Benchmark for RbLaW2O8 (C2/m)

Volume. Calculations give 14.5 Å³/atom with r2SCAN+rVV10, 14.71 Å³/atom with r2SCAN and 14.73 Å³/atom with HSE06. In the lab it is 14.68 Å³/atom (diffraction).